Calculated properties

With PBE+D3(BJ), we obtain for CdB2I8 (P-3m1, no. 164) (on the lattice of ZnB2I8) a calculated E_gap of 0.53 eV. Calculations on ordered In0.8Al0.2As0.4Sb0.6 (R3m, no. 160) with DFT-r2SCAN yield a calculated E_gap of 0.00 eV. With TPSS, we obtain for 18R-ZnS (R3m, no. 160) (started as R3m (form 1)) a calculated E_gap of 2.23 eV. As measured, ZnS (phase not stated) has a band gap of 3.7 eV (bulk). Calculations on Ga3Al3AsP5 (P1, no. 1) with HSE06@PBE yield a calculated E_gap of 2.23 eV. With GFN1-xTB (tight binding), we obtain for Mo2CoS4 (C2/m, no. 12) (+1% biaxial strain in the (010) plane) a calculated E_gap of 0.00 eV. With DFT-PBEsol, we obtain for Y2Sc2InN5 (R3m) (+1.5% biaxial strain in the (0001) plane, other dimensions held) a calculated E_gap of 0.55 eV. With PW91, we obtain for InF3 (Fm-3m, no. 225) a calculated E_gap of 0.60 eV. Measurements on InF3 (R-3c) find a band gap of 8.2 eV. With rSCAN, we obtain for YInAl2O6 (R32, no. 155) a calculated E_gap of 2.80 eV. With GW (G₀W₀@LDA), we obtain for C (Fd-3m) a calculated E_gap of 5.65 eV. In experiments on C (Fd-3m), the band gap is 5.48 eV (diamond, 0 K). Calculations on RuO4 (C2/c) (+1.6% uniaxial strain along [001], other dimensions held) with rev-vdW-DF2 yield a calculated E_gap of 2.35 eV. With HSE06@PBE, we obtain for cubic PbHfO3 (Pm-3m, no. 221) (started as Pmmm) a calculated E_gap of 3.52 eV. Experimentally, PbHfO3 (perovskite, Pbam) has a band gap of 3.4 eV (optical measurement). Calculations on InGa3TeSe3 (P3m1) (at 3 GPa) with HSE06+D3(BJ) yield a calculated E_gap of 0.45 eV. With HSE06@PBE, we obtain for ordered In0.25Ga0.5Al0.25P (Amm2, no. 38) (-3% biaxial strain in the (100) plane, other dimensions held) a calculated E_gap of 1.87 eV. With WC, we obtain for AgCuIn2 (Pmm2, no. 25) (at 4 GPa) a calculated E_gap of 0.00 eV. With GW (G₀W₀@PBE), we obtain for KO3Br (R3m, no. 160) a calculated E_gap of 6.18 eV. Calculations on MgZnO2 (Cm) (+1.5% uniaxial strain along [100], other dimensions held) with PBE0@PBE yield a calculated E_gap of 4.27 eV. Measurements on MgZnO2 (alloy, P63mc) find a band gap of 4.5 eV (film). Calculations on beta-WP2 with DFT-PBEsol yield a calculated E_gap of 0.00 eV. Experiment gives it a band gap of 0 eV (a metal, no gap). With DFT-PBEsol, we obtain for KCuVN2 (P-4m2, no. 115) (+2% uniaxial strain along [110], other dimensions held) a calculated E_gap of 0.00 eV. With DFT-PBEsol, we obtain for YCuAl (P-62m, no. 189) a calculated E_gap of 0.00 eV. Calculations on CoCu (P3m1, no. 156) (+1.5% biaxial strain in the (0001) plane) with DFT-r2SCAN yield a calculated E_gap of 0.00 eV. Calculations on Sn3PtS6Se2 (Cm, no. 8) (at 3 GPa) with GW (G₀W₀@PBE) yield a calculated E_gap of 1.28 eV. Calculations on a 2D sheet of RuFeCl6 with DFT-HSE06 (remark: doubtful) yield a calculated E_gap of 0.00 eV. Calculations on delta2-MoN (+0.5% biaxial strain in the (0001) plane) with DFT-PBEsol yield a calculated E_gap of 0.00 eV. Measurements on unstrained MoN (P63mc) find a band gap of 0 eV (a metal, no gap). With HSE06@PBE, we obtain for ordered In0.5Ga0.5N (Cm, no. 8) (+1% uniaxial strain along [001]) a calculated E_gap of 1.46 eV. In the lab, In0.5Ga0.5N (alloy, wurtzite, P63mc) shows a band gap of 1.75 eV (film, 295 K, optical absorption). Calculations on CaSrZrSnO6 (F-43m, no. 216) with HSE06@PBE yield a calculated E_gap of 5.64 eV. Calculations on Ba2SrTi3O9 (P4/mmm) (-3% uniaxial strain along [100]) with GLLB-SC yield a calculated E_gap of 3.74 eV. With HSEsol, we obtain for Al2O3 (R3m, no. 160) a calculated E_gap of 5.86 eV. Experiment gives Al2O3 (α, R-3c) a band gap of 8.8 eV (direct). Calculations on CoAgTe4 (P2/m, no. 10) (+1.5% biaxial strain in the (001) plane, other dimensions held) with rev-vdW-DF2 yield a calculated E_gap of 0.00 eV. Calculations on Ba4PbHf5O15 (P4/mmm, no. 123) (on the lattice of Ba4PbTi5O15) with DFT-r2SCAN yield a calculated E_gap of 4.49 eV. Calculations on zinc-blende GaSb with DFT (LDA) (remark: doubtful: the gap is so narrow that the bands may be crossed or inverted) yield a calculated E_gap of 0.13 eV. Experimentally, it has a band gap of 0.7 eV (ZnS type, 298 K). Calculations on In2Ge2O5 (P-3m1, no. 164) with r²SCAN+rVV10 yield a calculated E_gap of 0.46 eV. With PBE0@PBE, we obtain for GaBN2 (Pmm2, no. 25) (at 3 GPa) a calculated E_gap of 4.53 eV.